We ran GGA-PBEsol on AlB3N3P [No. 8] (+2% isotropic strain within the (001) plane) and found that its a is 12.46 Å, its unit-cell edge length b is 2.843 Å, its lattice parameter c is 4.860 Å, its ρ is 2.698 g/cc, its mean NN distance is 1.582 Å and its d_min(N–first shell) is 1.396 Å.
When ordered MoSTe0.5Se0.5 [No. 156] (ε_[11-20] = -1%, uniaxial) is calculated with rev-vdW-DF2, the a is 3.288 Å, the lattice parameter c is 25.77 Å, the ρ is 6.409 g/cc, the mean NN distance is 2.487 Å, the d_min(Te–first shell) is 2.712 Å and the longest Te–X distance (X = first-shell neighbor) is 2.719 Å.
We ran GGA-PBEsol on a sheet of MoReSe3S and found that its a is 6.320 Å, its unit-cell edge length b is 11.15 Å, its mean NN distance is 2.455 Å, its distance between the outermost atomic planes is 3.599 Å, its d_min(Se–first shell) is 2.490 Å and its longest Se–X distance (X = first-shell neighbor) is 2.574 Å.
We ran r²SCAN on Zn2Ca [No. 191] and found that its a is 4.436 Å, its lattice parameter c is 3.794 Å, its ρ is 4.387 g/cc, its mean NN distance is 2.770 Å, its d_min(Zn–first shell) is 2.561 Å and its longest Zn–X distance (X = first-shell neighbor) is 2.561 Å.
We ran PBE+U on olivine CoMgSiO4 and found that its a is 10.28 Å, its unit-cell edge length b is 6.075 Å and its lattice parameter c is 4.814 Å.
We ran PBE+D3(BJ) on MoSSe [No. 187] (ε_[0001] = -0.5%, uniaxial) and found that its a is 3.210 Å, its lattice parameter c is 12.32 Å, its ρ is 6.250 g/cc, its mean NN distance is 2.463 Å, its d_min(S–first shell) is 2.413 Å and its longest S–X distance (X = first-shell neighbor) is 2.413 Å.
We ran rev-vdW-DF2 on tin dibromide [No. 62] (-3.6% isotropic strain within the (001) plane) and found that its a is 8.162 Å, its unit-cell edge length b is 4.048 Å, its lattice parameter c is 11.00 Å, its ρ is 5.090 g/cc, its mean NN distance is 2.885 Å and its d_min(Br–first shell) is 2.861 Å. As measured, SnBr2 (Pnma) has a = 8.394, b = 4.237, c = 10.525 Å (X-ray powder diffraction, on the paper's own axes). As measured, unstrained SnBr2 (Pnma) has a density of 4.92 g/cm³.
We ran GGA-PBE on Al2YScO6 [No. 164] (at 10 GPa) and found that its a is 3.302 Å, its lattice parameter c is 11.40 Å, its ρ is 4.377 g/cc, its mean NN distance is 1.909 Å, its d_min(O–first shell) is 1.821 Å and its longest O–X distance (X = first-shell neighbor) is 1.906 Å.
We ran PBE+U on FeScBa3O6 [No. 167] and found that its a is 10.35 Å and its lattice parameter c is 11.29 Å.
When ordered GaTe0.25Se0.5S0.25 [No. 156] (ordering with P3m1 symmetry, 0% of pairs unlike) is calculated with PBE+D3(BJ), the a is 3.812 Å, the lattice parameter c is 15.84 Å, the ρ is 4.968 g/cc and the mean NN distance is 2.466 Å.
When WHfCSi [No. 160] is calculated with GGA-PBEsol, the a is 3.194 Å, the lattice parameter c is 19.01 Å, the ρ is 11.93 g/cc, the mean NN distance is 2.279 Å, the d_min(W–first shell) is 2.136 Å and the longest W–X distance (X = first-shell neighbor) is 2.136 Å.
When PbAu2BaO4 [No. 12] (+1.5% isotropic strain within the (001) plane) is calculated with GGA-PBE, the a is 12.62 Å, the unit-cell edge length b is 3.863 Å, the lattice parameter c is 6.883 Å, the ρ is 8.123 g/cc, the mean NN distance is 2.111 Å and the d_min(Ba–first shell) is 2.656 Å.
We ran GGA-PBEsol on ferroelectric lithium metatantalate (ε_[11-20] = -2%, uniaxial) and found that its a is 5.131 Å, its lattice parameter c is 13.86 Å, its ρ is 7.529 g/cc, its mean NN distance is 1.933 Å, its d_min(O–first shell) is 1.912 Å and its longest O–X distance (X = first-shell neighbor) is 2.284 Å. Experiment gives unstrained LiTaO3 (R3c) a = 5.153, c = 13.767 Å (powder XRD) and a density of 7450 kg/m³ (single crystal, trigonal 3m).
When MoSeTe [No. 187] is calculated with rev-vdW-DF2, the a is 3.415 Å, the lattice parameter c is 13.54 Å, the ρ is 7.344 g/cc, the mean NN distance is 2.638 Å, the d_min(Se–first shell) is 2.565 Å and the longest Se–X distance (X = first-shell neighbor) is 2.565 Å.
When ordered Si0.5Ge0.375Sn0.125 [No. 8] (ε_[010] = +2.4%, uniaxial) is calculated with GGA-PBE, the a is 13.38 Å, the unit-cell edge length b is 4.133 Å, the lattice parameter c is 6.972 Å, the ρ is 3.929 g/cc, the mean NN distance is 2.438 Å and the d_min(Ge–first shell) is 2.400 Å.
We ran LDA on ordered PbS0.6Te0.4 [No. 139] (+1.5% isotropic strain within the (110) plane) and found that its a is 4.345 Å, its lattice parameter c is 30.70 Å, its ρ is 7.949 g/cc, its mean NN distance is 2.953 Å, its d_min(Te–first shell) is 3.059 Å and its longest Te–X distance (X = first-shell neighbor) is 3.326 Å.
We ran r2SCAN+D3(BJ) on TaSSe [No. 186] (at 1 GPa) and found that its a is 3.374 Å, its lattice parameter c is 12.44 Å, its ρ is 7.905 g/cc, its mean NN distance is 2.504 Å and its avg. NN distance at the Ta site (6 neighbors) is 2.525 Å.
When AgLi4Cl5 [No. 166] is calculated with GGA-PBE, the a is 3.691 Å, the lattice parameter c is 46.07 Å, the ρ is 2.869 g/cc and the mean NN distance is 2.607 Å.
When VAgLi2O4 [No. 31] is calculated with PBE+U, the a is 6.815 Å, the unit-cell edge length b is 5.494 Å and the lattice parameter c is 5.326 Å.
When rutile tin(IV) oxide (+3% isotropic strain within the (001) plane) is calculated with GGA-PBEsol, the a is 4.914 Å, the lattice parameter c is 3.153 Å, the ρ is 6.575 g/cc, the mean NN distance is 2.070 Å, the d_min(O–first shell) is 2.070 Å and the longest O–X distance (X = first-shell neighbor) is 2.133 Å. In the lab, unstrained SnO2 (rutile, P42/mnm) shows a = 4.737, c = 3.186 Å (low temperature). In the lab, unstrained SnO2 (tetragonal, P42/mnm) shows a density of 7 g/cm³.
We ran GGA-PBEsol on PbCdLi2 [No. 225] and found that its a is 6.736 Å, its ρ is 7.249 g/cc and its mean NN distance is 2.917 Å. In experiments on it, a = 6.69 Å (diffraction).
When ordered Ta0.5Nb0.5W [No. 10] (-2% isotropic strain within the (001) plane) is calculated with GGA-PBEsol, the a is 2.731 Å, the unit-cell edge length b is 4.432 Å, the lattice parameter c is 5.428 Å, the ρ is 16.42 g/cc, the mean NN distance is 2.731 Å and the d_min(W–first shell) is 2.731 Å.
We ran GGA-PBEsol on Fe2BiTiO6 [No. 146] (-1% isotropic strain within the (0001) plane) and found that its a is 5.217 Å, its lattice parameter c is 14.24 Å, its ρ is 6.894 g/cc, its mean NN distance is 1.977 Å, its d_min(Fe–first shell) is 1.943 Å and its longest Fe–X distance (X = first-shell neighbor) is 2.134 Å.
We ran GGA-PBEsol on BaSrRu2O6 [Imm2] and found that its a is 5.567 Å, its unit-cell edge length b is 7.875 Å, its lattice parameter c is 5.610 Å, its ρ is 7.064 g/cc and its mean NN distance is 2.099 Å.
We ran GGA-PBEsol on CuLuSrS3 [No. 63] and found that its a is 3.849 Å, its unit-cell edge length b is 12.82 Å, its lattice parameter c is 9.896 Å, its ρ is 5.745 g/cc and its mean NN distance is 2.475 Å. Experiment gives it a = 3.911, b = 12.95, c = 10.021 Å (298 K, diffraction, on the paper's own axes).
We ran rev-vdW-DF2 on Sn4C3Ge [P3m1] (-1.5% uniaxial strain along [0001]) and found that its a is 3.739 Å, its lattice parameter c is 12.50 Å, its ρ is 6.400 g/cc, its mean NN distance is 2.249 Å, its d_min(Ge–first shell) is 2.516 Å and its longest Ge–X distance (X = first-shell neighbor) is 2.629 Å.
We ran r²SCAN on ordered Sn0.5Ge0.5 [No. 119] (+1.6% isotropic strain within the (001) plane) and found that its a is 4.396 Å, its lattice parameter c is 18.23 Å, its ρ is 5.410 g/cc, its mean NN distance is 2.637 Å, its d_min(Ge–first shell) is 2.564 Å and its longest Ge–X distance (X = first-shell neighbor) is 2.668 Å.
We ran GGA-PBEsol on AlCuNiPt [No. 99] and found that its a is 2.956 Å, its lattice parameter c is 5.730 Å, its ρ is 11.42 g/cc and its mean NN distance is 2.486 Å.
When SnSi2Ge3 [No. 44] is calculated with LDA, the a is 4.015 Å, the unit-cell edge length b is 12.03 Å, the lattice parameter c is 5.683 Å, the ρ is 4.752 g/cc, the mean NN distance is 2.413 Å and the d_min(Si–first shell) is 2.378 Å.
We ran PBE+D3(BJ) on zirconium disulphide [No. 164] (-1.5% isotropic strain within the (0001) plane) and found that its a is 3.579 Å, its lattice parameter c is 5.748 Å, its ρ is 4.045 g/cc, its mean NN distance is 2.546 Å, its d_min(Zr–first shell) is 2.546 Å and its longest Zr–X distance (X = first-shell neighbor) is 2.546 Å. Experimentally, unstrained ZrS2 (hexagonal, P-3m1) has a = 3.687, c = 5.862 Å and a density of 3.87 g/cm³.
We ran PBE+U on W3VRb2O12 [No. 8] and found that its a is 12.61 Å, its unit-cell edge length b is 7.384 Å, its lattice parameter c is 7.249 Å and its angle β between the conventional lattice vectors a and c is 124.4 degrees.
We ran GGA-PBE on cubic perovskite KMgF3 [Pm-3m] and found that its a is 4.046 Å, its ρ is 3.019 g/cc, its mean NN distance is 2.191 Å, its d_min(Mg–first shell) is 2.023 Å and its longest Mg–X distance (X = first-shell neighbor) is 2.023 Å. As measured, it has a = 3.978 Å and a density of 3.188 g/cm³ (cubic perovskite, 293 K, X-ray density).